| Crystal | Space group | Case | Method | Remark | Result | expt. |
|---|---|---|---|---|---|---|
| GaSr2BaO4F | I4/mcm | - | r2SCAN+U, scaled to measurement | - | Mn²⁺ luminescence energy from r2SCAN+U 2.02 eV | - |
| HfIn7Sc8F48 | R-3 | - | r2SCAN meta-GGA | - | G 21 GPa; tensile modulus 40 GPa | - |
| AlGaZnSe4 | I-4 | - | r2SCAN meta-GGA | - | E_f -0.9 eV/atom | - |
| MoCa3O6 | P21/c | (112) facet | r2SCAN+rVV10 | - | surface energy σ 1.2 J m-2 | - |
| Al3Fe4Si | I4/mmm | - | r2SCAN meta-GGA | - | E_f -0.2 eV/atom | - |
| AgMg2InTe4 | I-42m | (102) surface | the study of adsorption in HSE06+D4 (starting from r2SCAN+rVV10's structures) | at this coverage | energy change on hydrogen adsorption using the HSE06 hybrid functional with Grimme's D4 dispersion 0.99 eV | - |
| CaIn2P2 | P63/mmc | - | r2SCAN+rVV10 | - | E_f -0.8 eV/atom | - |
| PtYAs | P63/mmc | (10-14) facet | r2SCAN+rVV10 | - | surface energy σ 1.3 J m-2 | - |
| RbFeBP2O9H | P21/c | - | r2SCAN+U | - | average volume per atom 12 Å3/atom | - |
| silicon pyrophosphate | P63/m | N interstitial | r2SCAN, against HSE06's band edges | - | donor ionization energy 6.48 eV; acceptor energy level E_A measured from the top of the valence band 4.96 eV; depth of the deepest CTL from the closest band edge 3.23 eV | - |
| CuInSiS4 | I-4 | S vacancy | r2SCAN, against HSE06's band edges | - | donor ionization energy 2.14 eV; acceptor energy level E_A measured from the top of the valence band 2.44 eV; depth of the deepest CTL from the closest band edge 0.58 eV | - |
| SnGd2Se5 | Pbam | - | r2SCAN meta-GGA | - | K_0 69 GPa | - |
| Sc2GeO5 | C2/c | - | HSE06, of the electrons alone, at long wavelengths | - | birefringence 0.017; RI 1.852 | - |
| TaMoO5 | C2/c | - | r2SCAN meta-GGA | - | maximum local moment m_max 0.48 μB; net magnetization 0.00 T; min(E_non-FM) − E_FM -5 meV per magnetic atom | - |
| bismuth orthoborate | P21/c | - | r2SCAN+rVV10 | - | theoretical density 6.92 g/cc; decomposition energy (negative if stable) 15 meV atom⁻¹; cohesive energy 5.51 eV/atom | - |
| Al2SbAs | I-42d | (102) surface | r2SCAN meta-GGA | on (102), next to Al and Sb | activation barrier E_a for dissociative adsorption of H2(g) calculated with the r2SCAN functional 0.717 eV; r2SCAN final-state (FS) energy of H2 split into neighbouring adsorbates 0.05 eV; r2SCAN saddle-point energy for H2 dissociation 0.72 eV | - |
| Cd2Au4Sr | I4/mmm | - | r2SCAN meta-GGA | - | K_0 87 GPa | - |
| Al9Pd3Ho2 | Cmcm | - | r2SCAN meta-GGA | 4f moments left out | magnetization M 0.0 μB/atom | - |
| Pd3Ru3Ta2 | Pmmm | - | r2SCAN meta-GGA | - | average volume per atom 15 Å3/atom | - |
| Mo2Nb6Hf | C2/m | - | r2SCAN meta-GGA | - | G 38 GPa; tensile modulus 107 GPa | - |
| Li5Cu7 | C2/m | (20-1) surface | the study of adsorption in HSE06 (starting from r2SCAN's structures) | - | S adsorption energy (HSE06) -2.53 eV | - |
| Ga2AgLu | Cmcm | - | r2SCAN meta-GGA | - | average volume per atom 19 Å3/atom | - |
| PbSb2O6-type strontium metaantimonate | P-31m | - | r2SCAN+rVV10 | - | average volume per atom 14 Å3/atom | volume 14.35 Å³/atom (294 K, diffraction) |
| Ga3Ni20B6 | Fm-3m | - | r2SCAN meta-GGA | - | theoretical density 8.55 g/cc; decomposition energy (negative if stable) -17 meV atom⁻¹; cohesive energy 5.10 eV/atom; D(E_F) 0.44 per eV per atom | - |